{"formula": "RhCeAs", "sg": "Pnma, no. 62", "xc": "AM05", "bulk modulus K [GPa]": 106, "experiment": "bulk modulus 70 GPa (250 K, synchrotron powder XRD in a diamond anvil cell to 2.5 GPa)"}
{"formula": "L12 AuCu3", "xc": "DFT (PBEsol)", "bulk modulus K [GPa]": 171, "experiment": "bulk modulus 152 GPa"}
{"formula": "hexagonal PbPt", "xc": "vdW-DF2", "cell volume per atom [Å³ per atom]": 26.5, "experiment": "volume 21.49 Å³/atom (diffraction)"}
{"formula": "calcium metavanadate", "sg": "C2/m, no. 12", "xc": "B3LYP", "remark": "it relaxed far from the starting structure", "electronic contribution to the dielectric constant": 3.31}
{"formula": "cubic strontium dichloride", "xc": "r²SCAN+D4", "cell volume per atom [Å³ per atom]": 28.2, "experiment": "volume 28.23 Å³/atom (diffraction)"}
{"formula": "B1 sodium bromide", "xc": "vdW-DF2", "sound velocity, longitudinal [km s⁻¹]": 3.50, "transverse sound speed cT [km s⁻¹]": 2.01, "θD [K]": 219, "experiment": "longitudinal speed of sound 3.355 km/s (rock salt, 295 K, Hill average of single-crystal elastic constants, ultrasonic pulse), transverse speed of sound 1.912 km/s (NaCl structure, polycrystal, derived from elastic constants and density, VRH average), Debye temperature 225 K (from elastic constants at 4.2 K)"}
{"formula": "caesium silver indium chloride double perovskite", "xc": "HSEsol", "formation energy [eV per atom]": -1.56}
{"formula": "rock-salt ScN", "sg": "Fm-3m", "xc": "r²SCAN+rVV10", "cell volume per atom [Å³ per atom]": 11.3, "experiment": "volume 10.94 Å³/atom (diffraction)"}
{"formula": "sodium octaborate", "sg": "P21/c, no. 14", "xc": "r²SCAN0", "cell volume per atom [Å³ per atom]": 10.3, "experiment": "volume 10.47 Å³/atom (diffraction)"}
{"formula": "B2 YAu", "sg": "Pm-3m", "xc": "PBE0", "lattice constant a [Å]": 3.593, "experiment": "a = 3.559 Å (CsCl type, 298 K)"}
{"formula": "V4KO10", "sg": "Cmcm, no. 63", "xc": "revPBE", "remark": "it relaxed far from the starting structure", "μ_spin(V) [Bohr magnetons]": 0.18}
{"formula": "L21 SnVNi2", "xc": "B3LYP", "remark": "in its own antiferromagnetic order", "total magnetic moment per atom [Bohr magnetons per atom]": 0.00}
{"formula": "B20 MnSi", "sg": "P213", "xc": "SCAN", "lattice constant a [Å]": 4.545, "experiment": "a = 4.558 Å (cubic B20, X-ray diffraction)"}
{"formula": "wurtzite BeO", "sg": "P63mc", "xc": "PBEsol, harmonic, on the crystal relaxed again in that", "ω_max(Γ) with LO-TO splitting [cm^-1]": 1083, "experiment": "zone-centre LO phonon 1085 cm⁻¹ (wurtzite, single crystal, A1)"}
{"formula": "rock-salt RbH", "sg": "Fm-3m", "case": "on the r2SCAN+rVV10 structure", "xc": "diffusion Monte Carlo", "energy required to separate the solid into free neutral atoms [eV per atom]": 1.84, "experiment": "cohesive energy 82.8 kcal/mol (298 K)"}
{"formula": "fcc iridium", "xc": "rVV10", "bulk modulus K [GPa]": 321, "experiment": "bulk modulus 355 GPa (fcc, 300 K)"}